Simulation summary

In the lab, unstrained TiSi2 (Fddd) shows a volume of 14.14 Å³/atom (diffraction).
Task: estimate the r2SCAN result for C54 TiSi<sub>2</sub> (space group Fddd, #70) (+3% biaxial strain parallel to (010)).
Answer: volume 14.8 Å³ per atom

Task: estimate the rev-vdW-DF2 result for Ge<sub>8</sub>SSe<sub>7</sub> (space group Cm, #8) (+0.8% biaxial strain parallel to (001)).
Answer: electron effective mass 0.24 electron masses

Task: estimate the PET-OMAD-S (machine-learned potential) result for Sn<sub>2</sub>ZnSe<sub>3</sub> (space group P-3m1, #164).
Answer: formation energy -0.42 eV per atom

Task: estimate the LDA result for Ti3AlN (space group Pm-3m) (+1% uniaxial strain along [110]) (remark: doubtful).
Answer: energy relative to the unstrained cell 0.464 meV/atom

In experiments on CuSe (P63/mmc), the formation enthalpy is -33.5 kJ/mol (powder, 298.15 K, EMF).
Q: What does PET-OMat-S (machine-learned potential) give for CuSe (space group P4/nmm, #129) (remark: doubtful: it includes the strain energy of another functional's geometry)?
A: The formation energy is -0.08 eV per atom.

Task: estimate the SevenNet-0 (machine-learned potential) result for trigonal Zn3SSeTe (space group P3m1, No. 156).
Answer: shear modulus (Hill average) 18.70 GPa, Young's modulus (Hill average) 50.44 GPa, elastic constant C11 83.72 GPa, elastic constant C12 43.17 GPa, elastic constant C13 37.26 GPa and elastic constant C33 97.53 GPa

Task: estimate the PBE result for CoAl<sub>5</sub> (space group P2/m, #10) (+1% biaxial strain parallel to (001)).
Answer: volume 14.8 Å³ per atom

When unstrained CoFe (CuZn type, Pm-3m) is measured, the saturation moment per atom is 2.35 μB (0 K, ordered state).
Q: What does PBE give for CoFe (space group Cmmm, #65) (uniaxially strained by +1% along [001], zero transverse strain)?
A: The magnetic moment is 2.14 μB per atom.

Q: What does HSE06@PBE give for Sn<sub>3</sub>GeSi<sub>2</sub>N<sub>8</sub> (space group Pm, #6) (uniaxially strained by +1.5% along [010], zero transverse strain)?
A: The calculated band gap is 2.23 eV.

Q: What does LDA give for Pb4SSe2Te (space group R3m) (+1% biaxial strain in the (0001) plane, other dimensions held) (remark: doubtful)?
A: The electron effective mass is 0.12 electron masses.

Task: estimate the LDA result for Sn<sub>3</sub>Al (space group P4/mmm, #123) (remark: doubtful: it relaxed to a cell whose proportions differ from the given one's by over 8%).
Answer: volume 23.5 Å³ per atom

Task: estimate the r2SCAN result for Ba<sub>3</sub>MnIrO<sub>6</sub> (space group R-3c, #167).
Answer: largest spin moment on one atom 4.320 μB